Computed values

ZnN2H4Te (P2_1, No. 4) was studied in r²SCAN+rVV10 (remark: without LO-TO splitting), where its highest phonon wavenumber at q = 0 (without LO–TO splitting) equals 3431 cm-1.
GaBiCaB2O7 (Cmm2, No. 35) was studied in DFT-r2SCAN (remark: without LO-TO splitting), where its highest phonon wavenumber at q = 0 (without LO–TO splitting) equals 1094 cm-1.
In experiments on MgGeO3 (Pbca), the highest zone-centre phonon is 903 cm⁻¹ (powder, micro-Raman spectroscopy). Within DFT-r2SCAN, orthopyroxene magnesium metagermanate (remark: without LO-TO splitting) is found to have a highest phonon wavenumber at q = 0 (without LO–TO splitting) of 920 cm-1.
Within DFT-r2SCAN, langasite-type SnGa5La3O14 (remark: has imaginary modes; without LO-TO splitting) is found to have a highest phonon wavenumber at q = 0 (without LO–TO splitting) of 756 cm-1.
BiAlO3 (Pcca) was studied in DFT-r2SCAN (remark: without LO-TO splitting), where its highest phonon wavenumber at q = 0 (without LO–TO splitting) equals 823 cm-1.
CrAg6F12 (R-3, No. 148) was studied in DFT-r2SCAN (remark: without LO-TO splitting), where its highest phonon wavenumber at q = 0 (without LO–TO splitting) equals 513 cm-1.
Within DFT-r2SCAN, AlPd2Zr2Sb (I-42d, No. 122) (remark: without LO-TO splitting) is found to have a highest phonon wavenumber at q = 0 (without LO–TO splitting) of 295 cm-1.
Within DFT-r2SCAN, Li3NaGeO4 (I4_1/a, No. 88) (remark: without LO-TO splitting) is found to have a highest phonon wavenumber at q = 0 (without LO–TO splitting) of 807 cm-1.
Within DFT-r2SCAN, Hf2CN (R-3m, No. 166) (remark: without LO-TO splitting) is found to have a highest phonon wavenumber at q = 0 (without LO–TO splitting) of 660 cm-1.
Sn2InTlBr6 (R3, No. 146) was studied in r²SCAN+rVV10 (remark: has imaginary modes; without LO-TO splitting), where its highest phonon wavenumber at q = 0 (without LO–TO splitting) equals 180 cm-1.
MnCaSrTe3 (Cmcm, No. 63) was studied in r²SCAN+rVV10 (remark: without LO-TO splitting), where its highest phonon wavenumber at q = 0 (without LO–TO splitting) equals 218 cm-1.
Sb8Se9S3 (P-1, No. 2) was studied in r²SCAN+rVV10 (remark: without LO-TO splitting), where its highest phonon wavenumber at q = 0 (without LO–TO splitting) equals 317 cm-1.
Within DFT-r2SCAN, Pd2NiTe2 (Ibam, No. 72) (remark: without LO-TO splitting) is found to have a highest phonon wavenumber at q = 0 (without LO–TO splitting) of 261 cm-1.
Within DFT-r2SCAN, magnesium sesquicarbide (Mg2C3) (C2/m, No. 12) (remark: without LO-TO splitting) is found to have a highest phonon wavenumber at q = 0 (without LO–TO splitting) of 1731 cm-1.
Within r²SCAN+U, Sr2V3O9H (P2_1/m, No. 11) (remark: has imaginary modes; without LO-TO splitting) is found to have a highest phonon wavenumber at q = 0 (without LO–TO splitting) of 3129 cm-1.
Within r²SCAN+U, CrCoNiO4 (P4_122, No. 91) (remark: without LO-TO splitting) is found to have a highest phonon wavenumber at q = 0 (without LO–TO splitting) of 664 cm-1.
SrY4Si3O13 (P63) was studied in DFT-r2SCAN (remark: has imaginary modes; without LO-TO splitting), where its highest phonon wavenumber at q = 0 (without LO–TO splitting) equals 1030 cm-1.
NaZnAs (P4/nmm) was studied in DFT-r2SCAN (remark: without LO-TO splitting), where its highest phonon wavenumber at q = 0 (without LO–TO splitting) equals 229 cm-1.
CuBi2CsS4 (Cmc2_1, No. 36) was studied in r²SCAN+rVV10 (remark: without LO-TO splitting), where its highest phonon wavenumber at q = 0 (without LO–TO splitting) equals 306 cm-1.
Within r²SCAN+rVV10, Ga2Te3 (Imm2) (remark: without LO-TO splitting) is found to have a highest phonon wavenumber at q = 0 (without LO–TO splitting) of 230 cm-1.
Within r²SCAN+rVV10, C6H4Cu2N4S2 (P21/c) (remark: without LO-TO splitting) is found to have a highest phonon wavenumber at q = 0 (without LO–TO splitting) of 3182 cm-1.
Within DFT-r2SCAN, rubidium disilicate (Rb2Si2O5) (C2/c, No. 15) (remark: has imaginary modes; without LO-TO splitting) is found to have a highest phonon wavenumber at q = 0 (without LO–TO splitting) of 1164 cm-1.
Within DFT-r2SCAN, full-Heusler SnHfNi2 (Fm-3m, No. 225) (remark: without LO-TO splitting) is found to have a highest phonon wavenumber at q = 0 (without LO–TO splitting) of 176 cm-1.
RhCr3 (Pm-3n, No. 223) was studied in DFT-r2SCAN (remark: without LO-TO splitting), where its highest phonon wavenumber at q = 0 (without LO–TO splitting) equals 275 cm-1.